fcc Ni
functional: GGA-PBEsol
remark: doubtful
elastic constant C12: 185.2 GPa
Poisson's ratio (Hill average): 0.296
longitudinal speed of sound in a polycrystal: 6.319 km/s
measured: C12 = 147.3 GPa (cubic, single crystal, 298 K), Poisson's ratio = 0.306 (isotropic, unmagnetised), longitudinal speed of sound = 6.04 km/s (polycrystal, 295 K)